We ran r2SCAN0 on Ba8LaZr7O24 (space group Pm-3m) and found that its E_form is -3.5 eV/atom. We ran r2SCAN+rVV10 on Li2CaGeO4 (space group I-42m) and found that its E_form is -2.5 eV/atom. We ran r2SCAN+rVV10 on FeTaTe2 (space group P2_1/c) and found that its E_form is -0.3 eV/atom. We ran r2SCANh on HgCd5O6 (space group C2/m) and found that its E_form is -1.1 eV/atom. We ran HSE on HfSe5 (space group Cmcm) and found that its E_form is -0.7 eV/atom. We ran r2SCAN+rVV10 on Dy5Se4 (space group R-3m) and found that its E_form is -1.8 eV/atom. When La6SnO12 (space group P-1) is calculated with r²SCAN, the E_form is -3.2 eV/atom. When strontium silicofluoride (space group R-3m) is calculated with r2SCAN+U, the E_form is -3.8 eV/atom. We ran r2SCAN+rVV10 on zircon-type hafnium(IV) silicate and found that its E_form is -3.5 eV/atom. In the lab, it shows a formation enthalpy of -2050 kJ/mol (powder, 298 K, drop solution calorimetry). When V4SiSe4S4 (space group I-4m2) is calculated with r2SCAN+rVV10, the E_form is -0.9 eV/atom. When La2Pd4Al3 (space group Cmce) is calculated with GGA-PBEsol, the E_form is -0.8 eV/atom. We ran r2SCAN+rVV10 on ordered HgTe0.5S0.5 (space group Cm) and found that its E_form is -0.2 eV/atom. We ran r2SCAN+rVV10 on ZnMnS2 (space group P3m1) and found that its E_form is -1.0 eV/atom. We ran r²SCAN on YZn3 (space group Pnma) and found that its E_form is -0.4 eV/atom. Experimentally, it has a formation enthalpy of -160 kJ/mol (give or take 0.02, extrapolated from higher temperatures, at 298 K, from the vapour pressure of zinc). We ran r2SCAN+rVV10 on Y2C electride (space group R-3m) (no spin) and found that its E_form is -0.4 eV/atom. We ran revTPSS on L12 ScPt3 (space group Pm-3m) and found that its E_form is -1.0 eV/atom. Measurements on ScPt3 (Pm-3m) find a formation enthalpy of -380 kJ/mol. When NaGaTe2 (space group I4/mcm) is calculated with r2SCANh, the E_form is -0.8 eV/atom. We ran GGA-PBEsol on HfTi2Ge (space group Cmcm) and found that its E_form is -0.6 eV/atom. When SrMg8Cd23Se32 (space group P-42m) is calculated with HSEsol, the E_form is -0.9 eV/atom. We ran r2SCAN+U on Lu2WO6 (space group P2/c) and found that its E_form is -3.3 eV/atom. When Hf2C (space group Fd-3m) is calculated with r²SCAN, the E_form is -0.8 eV/atom. We ran HSE on La2MgPdO6 (space group P2_1/c) and found that its E_form is -2.5 eV/atom. We ran r²SCAN on BaMg6Ag4 (space group P-6m2) and found that its E_form is -0.2 eV/atom. We ran r2SCAN+rVV10 on Sr5Mo2N7 (space group P-1) and found that its E_form is -1.2 eV/atom.